DFT results

formula	space group	case	functional	volume [Å³/atom]	experiment
AlSb (aluminium antimonide)	Cm	starting from the monoclinic Cm structure	DFT (LDA)	22.6	AlSb (F-43m): volume 28.86 Å³/atom (diffraction)